A thin film exposing the (001) face of NiCuTe (approximately 12 Å thick, indexed in the ordered unit cell, with Mn on the outermost Cu sites) was studied in MS-PBEl, where its work function Φ equals 3.83 eV.

A neutral oxygen vacancy (V_O) (next to 3 Cd and 1 Sn) in CdSnO₂ (No. 1) (24-site supercell, all Δμ = 0 relative to the elemental phases) was studied in LAK (remark: doubtful: it includes the strain energy of another functional's geometry), where its E_form equals 3.85 eV.

A (110) film of Ta4WRu (about 9 Å thick) was studied in GGA-PBEsol, where its work function Φ equals 4.66 eV.

Within GLLB-SC, HgPF₆Br (No. 1) is found to have an average electron effective mass of 0.50 m_0.

Within r2SCAN meta-GGA, YTl₂GaI₆ (No. 146) is found to have a lattice parameter along the a axis of 8.477 angstrom and a unit-cell edge length c of 21.37 angstrom.

Ge₃C₅ (No. 8) was studied in GGA-PBEsol, where its average volume per atom equals 10.3 Å^3/atom.

Within SCAN+rVV10, a neutral magnesium-on-strontium antisite (Mg_Sr) (next to 8 Mg, 5 Sr and 1 Y) in Sr₃Mg₄Y (No. 123) (32-site supercell, all Δμ = 0 relative to the elemental phases) (remark: doubtful: it includes the strain energy of another functional's geometry) is found to have an E_form of 0.47 eV.

A neutral magnesium vacancy (V_Mg) in MgY₄Ga₃ (No. 123) (32-site supercell, all Δμ = 0 relative to the elemental phases) was studied in r2SCAN+D3(BJ), where its E_form equals 0.35 eV.

Within HISS, ordered In₀.₅Al₀.₅Se(112̄0) (No. 160) (5.6 Å thick film) is found to have an E_vac − E_CBM of 3.92 eV.

Within GGA-PBEsol, CaMnF₆(0 0 1) (No. 225) (12.1 Å thick film) is found to have a surface energy γ of 0.28 J m⁻².

Within MS0, Sc2PBi (R3m) (remark: doubtful: it includes the strain energy of another functional's geometry) is found to have a formation energy of -1.09 eV/atom.

Within GGA-PBEsol, a neutral nitrogen-on-carbon antisite (N_C) (site 1 of 2) in Hf₆C₃N₂O (No. 2) (36-site supercell, all Δμ = 0 relative to the elemental phases) is found to have an E_form of -1.45 eV.

Within r2SCAN meta-GGA, Li₂MgNi₃H₉ (No. 164) is found to have a ρ_calc of 3.614 g/cm^3, an average nearest-neighbor distance of 1.744 angstrom, a lattice parameter along the a axis of 4.593 angstrom, a unit-cell edge length c of 5.616 angstrom, an average bond length from Li to its 12 closest atoms of 2.296 angstrom and an average bond length from Mg to its 12 closest atoms of 2.297 angstrom.

Within r2SCAN meta-GGA, lead on the sulfur site (Pb_S) in beta-GaS (No. 194) (sublattice concentration 1/16) (remark: doubtful: the moment doesn't fit the electron count, so bands are partly filled on this k-mesh) is found to have a calculated largest eigenvalue gap in the neighborhood of the Fermi level of 0.260 eV and a calculated energy separation between the highest filled and lowest empty states of 0.000 eV. Experiment gives undoped GaS (P63/mmc) a band gap of 2.4 eV (approximate).

A neutral Pt vacancy (site 1 of 3) in Ca2Pt4AgGa3 (P-4m2) (30-atom cell) was studied in r2SCAN meta-GGA, where its average outward breathing displacement of the defect's nearest neighbours equals -0.137 angstrom and its maximum host-atom displacement Δr_max equals 0.141 angstrom.

Within GGA-PBEsol, Pd₅AuIn₆(0 0 1) (No. 10) (14.0 Å thick film) is found to have a work function Φ of 4.55 eV.

Within MACE-MPA-0 (machine-learned potential), PdAu₃Sn₆ (No. 14) is found to have an average volume per atom of 23.8 Å^3/atom.

Within GGA-PBEsol, a neutral uranium vacancy (V_U) in Ba₂CaUO₆ (No. 14) (40-atom supercell) is found to have an average outward breathing displacement of the defect's nearest neighbours of -0.132 angstrom and a maximum host-atom displacement Δr_max of 0.895 angstrom.

Au₃GaSn (No. 11) was studied in GGA-PBEsol, where its average volume per atom equals 19.7 Å^3/atom.

Within HSE06 hybrid DFT, Y₂CoZn(1 1 0) (No. 123) (7.2 Å thick film) (remark: doubtful: it includes the strain energy of another functional's geometry) is found to have a surface energy γ of 1.34 J m⁻².

A neutral Si interstitial in Sn8GeSi7 (P-4) (32-atom cell, from the pure elements) was studied in PET-OMAD-S (machine-learned potential), where its E_form equals 2.35 eV.

Oxygen on the nitrogen site (O_N) (site 1 of 3) in NaC₄N₃ (No. 2) (sublattice concentration 1/18) was studied in AM05, where its total spin magnetic moment of the cell equals 1 Bohr magnetons and its largest single-site spin moment (m_max) equals 0.301 Bohr magnetons.

Mo2W3Al (Cm) was studied in SevenNet-0 (machine-learned potential), where its G_H equals 28.86 GPa, its modulus of elasticity (Hill average) equals 83.37 GPa, its highest phonon frequency at q = 0 for the cell used in the calculation equals 286.3 cm⁻¹, its enthalpy of mixing ΔH_mix from the C2/m end members Mo₅Al and W₅Al equals -16.12 meV per atom, its Poisson's ratio (Hill) equals 0.444 and its longitudinal acoustic velocity (polycrystalline average) equals 4.632 km/s.

Within evGW0@r2SCAN, gallium on the silver site (Ga_Ag) in wurtz-stannite Ag₂CdGeS₄ (sublattice concentration 1/8) is found to have a calculated largest eigenvalue gap in the neighborhood of the Fermi level of 1.779 eV and a calculated energy separation between the highest filled and lowest empty states of 1.779 eV. Experimentally, undoped Ag2CdGeS4 (Pna21) has a band gap of 2.32 eV (UV/vis/NIR diffuse reflectance).